Computed values

According to DFT (PBEsol), Li3La3Pd2PtSi3 (Imm2) (on the lattice of Li3Sc3Pd2PtSi3) has a calculated min. direct gap of 0.316 eV. At the r²SCAN+D4 level, C24H12B2N4S4 (P-1) shows a calculated min. direct gap of 0.745 eV. At the PBEsol0 level, Pt₂ZrSe₆ (C2/m, #12) shows a calculated min. direct gap of 1.803 eV. According to GLLB-SC, CH₃GeNO (Pnma, #62) (under 6 GPa) has a calculated min. direct gap of 7.826 eV. According to r2SCAN meta-GGA, Cs2ScI5 (P4/mmm) has a calculated min. direct gap of 2.276 eV. According to evGW0@PBEsol, GeS2 (Fd-3m) has a calculated min. direct gap of 1.363 eV. According to HSE03, Cd₅S₄Se (I4/m, #87) (-1% uniaxial strain parallel to [001]) has a calculated min. direct gap of 1.170 eV and a median of the energy distribution of optical transitions of 5.177 eV. According to B1WC, CH3F2NOS (P-1) (at 0.5 GPa) has a calculated min. direct gap of 6.985 eV. According to B3PW91, indium mononitride (P4₂/mnm, #136) (under biaxial strain of -1% in the (001) plane) has a calculated min. direct gap of 1.138 eV. In experiments on unstrained InN (P63mc), the band gap is 0.7 eV (approximate). At the TASK level, Ga₂Hg₃O₆ (R3̄c, #167) shows a calculated min. direct gap of 2.978 eV. At the HSE06+D3(BJ) level, C11H15CuCl2N2O2 (P1) (at 4 GPa) shows a calculated min. direct gap of 1.533 eV. At the EV93 level, Ta2O5 (Pmmn) shows a calculated min. direct gap of 3.052 eV. When Ta2O5 (Amm2) is measured, the band gap is 4.0 eV (powder, diffuse reflectance).